DFT results

Within PBEsol, bct tin (#139) is found to have a cell volume per atom of 26 A^3/atom. Experimentally, it has a volume of 29.51 Å³/atom (diffraction).
MoNi₃ (#123) was studied in PBEsol, where its cell volume per atom equals 12 A^3/atom. In the lab, MoNi3 (Pmmn) shows a volume of 11.90 Å³/atom (diffraction).